{"compound": "SbOCl", "space_group": "P4/nmm", "system": "on the lattice of GdOCl", "method": "hybrid DFT (HSE06)", "computed minimum vertical band gap [eV]": 2.700}
{"compound": "tetragonal BaRhIrSn2", "space_group": "No. 119", "system": "+2.4% (100) biaxial strain", "method": "DFT (PBEsol)", "computed VBM–CBM gap [eV]": 0.00}
{"compound": "tetragonal SrAu3Ga", "space_group": "No. 129", "method": "DFT (r2SCAN)", "calculated density [g/cm³]": 11.17, "average nearest-neighbor distance ⟨dNN⟩ [Å]": 2.685, "length of lattice vector a [Å]": 6.422, "cell parameter along the c axis [Å]": 5.396, "avg. NN distance at the Ga site (5 neighbors) [Å]": 2.554}
{"compound": "cubic Mg2Pd6B", "space_group": "No. 225", "method": "hybrid DFT (HSE06)", "DOS within ~0.2 eV of EF [states/eV per atom]": 0.172}
{"compound": "orthorhombic HfSe2", "space_group": "No. 29", "experiment": "HfSe2 (1T, P-3m1): smallest direct gap 2.02 eV (reflectivity)", "method": "TPSS", "computed minimum vertical band gap [eV]": 1.195}
{"compound": "tetragonal Au5Zn3", "space_group": "No. 123", "system": "external pressure of 10 GPa", "method": "PET-OMat-S (machine-learned potential)", "average volume per atom [Å^3/atom]": 15.5}
{"compound": "tetragonal CsAuBr3 perovskite", "space_group": "I4/mmm", "system": "-2.4% biaxial strain in the (001) plane", "experiment": "unstrained CsAuBr3 (distorted perovskite, I4/mmm): optical gap 1.6 eV (optical reflectivity)", "method": "HSE06@PBE", "computed minimum vertical band gap [eV]": 0.806}
{"compound": "cubic VSi", "space_group": "No. 198", "method": "hybrid DFT (HSE06)", "average volume per atom [Å^3/atom]": 12.9}
{"compound": "tetragonal WAu4", "space_group": "No. 87", "system": "+1% uniaxial strain parallel to [100]", "method": "DFT (PBEsol)", "remark": "doubtful: the average over energy may be far from the value at the Fermi level itself, and can even change the other way", "DOS within ~0.2 eV of EF [states/eV per atom]": 0.972}
{"compound": "tetragonal Ba3In2O6", "space_group": "No. 139", "system": "-2.4% (001) biaxial strain", "method": "SCAN0", "computed minimum vertical band gap [eV]": 4.068, "median optical transition energy [eV]": 10.81}
{"compound": "beta-PbO2", "space_group": "P42/mnm", "system": "+1% biaxial strain in the (001) plane", "experiment": "unstrained PbO2 (tetragonal, P42/mnm): refractive index 2.229 (293 K)", "method": "hybrid DFT (HSE06)", "strong optical absorption onset E_onset at 10 μm⁻¹ [eV]": 2.186, "reflectivity at 589 nm [%]": 18.05, "n at 589 nm": 2.379, "k at 589 nm": 0.442, "n at 193 nm": 1.740, "k at 193 nm": 0.957}
{"compound": "trigonal RbLiMoO4", "space_group": "No. 159", "system": "+1% (0001) biaxial strain", "method": "DFT (PBEsol)", "average volume per atom [Å^3/atom]": 18.2}
{"compound": "monoclinic Na4In4Po3Te", "space_group": "No. 8", "method": "hybrid DFT (HSE06)", "computed VBM–CBM gap [eV]": 0.00}
{"compound": "tetragonal Mg2TiPb", "space_group": "No. 123", "method": "WC", "DOS within ~0.2 eV of EF [states/eV per atom]": 0.666, "average electron speed at the Fermi level [10⁵ m/s]": 3.678}
{"compound": "orthorhombic Ti5Co", "space_group": "No. 65", "method": "DFT (PBEsol)", "remark": "doubtful", "DOS within ~0.2 eV of EF [states/eV per atom]": 1.361}
{"compound": "tetragonal TaMnNiRh", "space_group": "No. 119", "system": "+1.5% uniaxial strain parallel to [001]", "method": "DFT (PBEsol)", "average volume per atom [Å^3/atom]": 13.2}